Computed values

ReSTe in #119, neutral H in an interstitial position (H_i), 24-atom supercell, referenced to the pure elements
functional: WC
remark: doubtful: it includes the strain energy of another functional's geometry
defect formation energy: 1.2 eV

In3Al2AsP4 in #8
functional: SevenNet-0 (machine-learned potential)
energy of formation: -0.4 eV/atom

AlSb (aluminum antimonide) in #36, neutral Al antisite on the Sb site (AlSb), Sb-rich chemical potentials, 32 atoms per supercell, biaxial ε∥ = -1% in (10-10)
functional: PET-OMat-S+D3(BJ) (machine-learned potential)
defect formation energy: 2.5 eV

Ca3Rh4Sn13 in #223, Sn-site Al (AlSn) (12-fold site), substitution level 1/26
functional: DFT (r2SCAN)
density of states within about 0.4 eV of the Fermi level: 0.364 states/eV per atom

GeSi3 in R3m
functional: DFT-PBE
computed band gap: 0.5 eV

Ta2WMoS8 in #25
functional: r2SCAN+D3(BJ)
lattice constant a: 3.254 Å
lattice constant b: 12.21 Å
lattice constant c: 5.646 Å

chalcopyrite copper indium telluride
functional: DFT-PBEsol
volume: 29 Å³/atom
lab value: volume 29.33 Å³/atom (diffraction)

Nb6BiSb in #200, Sb-site Si (SiSb), substitution level 1/4
functional: PET-MAD-S 1.6 (machine-learned potential)
substitution energy: -0.1 eV

TaNbS2Se2 in #8, ultrathin sheet, 2-layer-thick film
functional: rev-vdW-DF2
cleavage energy: 0.4 J/m2

WSSe in R3m, sheet, 1 layer
functional: DFT (LDA)
remark: doubtful
ionization energy: 5.4 eV

(001)-oriented orthorhombic dinickel germanide surface, film 14.6 angstroms in thickness
functional: DFT-PBEsol
computed band gap: 0.0 eV

TiTaSi4 in #22, Ti-site Sc (ScTi), substitution level 1/6
functional: DFT-PBEsol
substitution energy: 0.5 eV

InAlSb2 in P3m1, (11-20) surface, 8.9 Å film
functional: DFT-PBEsol
computed band gap: 1.0 eV

LiMg6GaO8 in P4/mmm, neutral O vacancy (next to 6 Mg), 32-atom cell
functional: DFT (r2SCAN)
computed widest gap near the Fermi level: 1.190 eV
computed gap between filled and empty levels: 1.190 eV

Pt6AgAu5 in #107
functional: EAM (force field)
shear modulus (Hill average): 39.31 GPa
Young's modulus (Hill average): 110.3 GPa
highest zone-centre vibration of the computed cell: 159.5 cm⁻¹
energy of mixing from PtAu and PtAg in the P4/mmm structure: -2.148 meV/atom

BaGa4Se7 (BGSe) in #7, neutral Se monovacancy (VSe) (site 4 of 7), 24-atom supercell
functional: HSE06@PBE
computed widest gap near the Fermi level: 1.196 eV
computed gap between filled and empty levels: 1.196 eV
lab value: undoped BaGa4Se7 (Pc): band gap 2.91 eV (80 K)

(010)-oriented TiIrSi2 surface in #11, film 4.0 angstroms in thickness
functional: DFT-PBE
work function: 4.8 eV

NbSiC2 in P63mc, Sc substituting for Nb, 1 in 8
functional: DFT-PBE
density of states within about 0.4 eV of the Fermi level: 0.365 states/eV per atom

Ga4Te2SeS in P3m1, neutral Ga vacancy (site 4 of 4), 32-atom cell
functional: PBE+D3(BJ)
remark: doubtful
net spin moment of the cell: 0.168 μB
largest spin moment on one atom: 0.022 μB

NbWC2 in #123
functional: PET-MAD-S 1.6 (machine-learned potential)
volume: 11 Å³/atom

BiSbSeTe2 in R3m, sheet, 3 layers
functional: DFT (LDA)
remark: doubtful
ionization energy: 5.1 eV

NiSi (nickel monosilicide), (001) thin film, thickness ≈ 8 Å
functional: WC
computed band gap: 0.0 eV

ordered Sn0.25Ge0.75 in #186, Ge-site In (InGe) (next to 3 Ge and 1 Sn), substitution level 1/24
functional: DFT (r2SCAN)
substitution energy: 0.1 eV

BaAlSi in #187, Ba-site Ca (CaBa), substitution level 1/8
functional: DFT (r2SCAN)
substitution energy: 0.3 eV

CoPt in R-3m, (11-20) surface, 6.6 Å film
functional: DFT (r2SCAN)
remark: doubtful: it includes the strain energy of another functional's geometry
surface energy: 2.1 J/m2

ε-GaTe in P-6m2
functional: hybrid DFT (HSE06)
computed band gap: 0.8 eV
lab value: GaTe (C2/m): band gap 1.69 eV

(11-20)-oriented MnCo surface in #187, film 7.3 angstroms in thickness
functional: DFT (r2SCAN)
remark: doubtful
work function: 4.4 eV

Na6AuCuO4 in Cmmm, neutral Cu vacancy, 48-atom cell
functional: HSE06+D4
computed widest gap near the Fermi level: 1.769 eV
computed gap between filled and empty levels: 0.691 eV
net spin moment of the cell: 1 μB
largest spin moment on one atom: 0.488 μB

CuNbO3 in #167, Nb-site Zr (ZrNb), substitution level 1/8
functional: PW91
remark: doubtful: it includes the strain energy of another functional's geometry
substitution energy: -1.5 eV

Sr3SnHf2O9 in #65
functional: DFT-PBEsol
energy of formation: -3.1 eV/atom

Ga2AlAs3 in Imm2, Si substituting for As (next to 2 Al and 2 Ga), 16.7% Si
functional: DFT-PBE
lattice constant a: 4.046 Å
lattice constant b: 12.23 Å
lattice constant c: 5.777 Å
mean distance from the doped site to its 4 nearest neighbours: 2.450 Å
change in volume per atom: -0.115 %

CeNi2As2 in I4/mmm, (100) surface, 4.0 Å film
functional: DFT-PBEsol
remark: doubtful
net moment: 0.2 μB/atom